## PtS in P4<sub>2</sub>/mmc, tetragonal
DFT-PBEsol results
remark: without LO-TO splitting
maximum zone-center phonon frequency (no LO-TO splitting): 477 1/cm

## Mn2CoCuSb2 in R3m
PET-OMat-S (machine-learned potential) results
bulk modulus K: 94 GPa

## ordered Mg<sub>0.5</sub>Zn<sub>0.5</sub>O in R3m, rhombohedral, biaxial ε<sub>∥</sub> = -1.6%, (0001) plane
DFT-PBE results
calculated E<sub>g</sub> (direct): 1.746 eV
experimental value: Mg0.5Zn0.5O (alloy, P63mc): band gap = 4.5 eV (film)

## ordered Cd<sub>0.5</sub>Zn<sub>0.5</sub>Te in R3m, rhombohedral, (0001) in-plane biaxial strain of +2%, no out-of-plane cell relaxation
PET-OMat-S (machine-learned potential) results
lowest optical phonon frequency at Γ (imaginary shown as negative): 34.06 1/cm

## BaBr<sub>2</sub> in Fm-3m, cubic, with the lattice vectors of BaCl<sub>2</sub>
DFT-PBEsol results
static dielectric constant κ: 6

## Cd<sub>3</sub>MgS<sub>2</sub>Se<sub>2</sub> in Amm2, orthorhombic
DFT-PBEsol results
longest Se–X distance (X = first-shell neighbor): 2.617 Å

## CaCu5-type Co<sub>5</sub>La
DFT-PBEsol results
near-Fermi-level density of states (DOS, window half-width ≈ 0.2 eV): 1.586 states/eV per atom
DOS spin polarization near E<sub>F</sub>: -79.66 %
maximum site-projected spin moment: 1.450 μ_B
experimental value: ordered moment = 1.6 μB (for Co, 293 K, time-of-flight neutron powder diffraction)

## tetragonal perovskite TiBaO<sub>3</sub>, uniaxial ε_[100] = +1%, ε<sub>⊥</sub> = 0
optB86b-vdW results
CBM effective mass: 0.64 m0
experimental value: unstrained TiBaO3 (P4mm): electron mass = 6.5 m_e

## rock salt ZrN in Fm-3m, cubic, biaxial ε<sub>∥</sub> = +3%, (001) plane
DFT (LDA) results
remark: without LO-TO splitting
maximum zone-center phonon frequency (no LO-TO splitting): 535 1/cm

## Co<sub>3</sub>IrGeSi<sub>3</sub> in R3, rhombohedral
DFT-PBE results
remark: without LO-TO splitting
maximum zone-center phonon frequency (no LO-TO splitting): 391 1/cm

## LuLaO<sub>3</sub> in P3m1, trigonal, (0001) in-plane biaxial strain of +2.4%, no out-of-plane cell relaxation
TPSS results
strain-induced change in total energy: 17.21 meV/atom
average in-plane stress (σ<sub>xx</sub> + σ<sub>yy</sub>)/2 (tensile > 0): 7.787 GPa

## CsGeBrI<sub>2</sub> in Cm, monoclinic
DFT (r2SCAN) results
CBM effective mass: 0.20 m0

## Ti<sub>2</sub>MnO<sub>4</sub> in Fd-3m, cubic, uniaxial ε_[110] = +1.5%, ε<sub>⊥</sub> = 0
TPSS results
magnetic moment: 0.5 μB/atom

## Mg2Pb in P-3m1
DFT (r2SCAN) results
volume per atom: 25 Å^3/atom
experimental value: Mg2Pb (Fm-3m): volume = 26.38 Å³/atom (293 K, diffraction)

## CdNi<sub>4</sub>Ce in F-43m, cubic, +0.75% uniaxial strain parallel to [001]
DFT (r2SCAN) results
calculated bandgap energy: 0.0 eV

## Zn<sub>4</sub>S<sub>2</sub>SeTe in Pmm2, orthorhombic
TPSS results
remark: doubtful
orientationally averaged effective hole mass (harmonic average): 0.303 m0

## TiZr<sub>2</sub>HfO<sub>8</sub> in P2, monoclinic
DFT (r2SCAN) results
remark: doubtful
orientationally averaged effective hole mass (harmonic average): 3.003 m0

## Ni<sub>5</sub>PtFeMn in Immm, orthorhombic
SevenNet-0 (machine-learned potential) results
remark: without LO-TO splitting
maximum zone-center phonon frequency (no LO-TO splitting): 268 1/cm

## Al<sub>2</sub>Ta<sub>3</sub>Ti<sub>3</sub>C<sub>4</sub> in P3m1, trigonal, biaxial ε<sub>∥</sub> = +1%, (10-10) plane
DFT-PBE results
lattice constant c: 18.97 Å
calculated density: 8.269 g/cm³
average nearest-neighbor distance: 2.271 Å
shortest C–neighbor distance in the first coordination shell: 2.083 Å
longest C–X distance (X = first-shell neighbor): 2.233 Å
lattice strain perpendicular to the (10-10) planes: -0.538 %

## C, 2D sheet, biaxially strained in plane by -1.6%
DFT-PBEsol results
remark: doubtful
vacuum work function: 4.2 eV

## Ir<sub>2</sub>CoSi<sub>6</sub> in P-3m1, trigonal
PBE+SOC results
near-Fermi-level density of states (DOS, window half-width ≈ 0.2 eV): 0.331 states/eV per atom

## NbTaSc<sub>2</sub>Se<sub>6</sub> in R3, rhombohedral
DFT-PBE results
a-axis length: 6.320 Å
lattice constant c: 19.59 Å
calculated density: 6.158 g/cm³
average nearest-neighbor distance: 2.655 Å
shortest Ta–neighbor distance in the first coordination shell: 2.646 Å
longest Ta–X distance (X = first-shell neighbor): 2.650 Å

## Mg₂AsBr in R3m
DFT (LDA) results
remark: without LO-TO splitting
maximum zone-center phonon frequency (no LO-TO splitting): 339 1/cm

## ordered ZnSe<sub>0.5</sub>Te<sub>0.5</sub> in P3m1, trigonal
Stillinger-Weber (force field) results
volume per atom: 26 Å^3/atom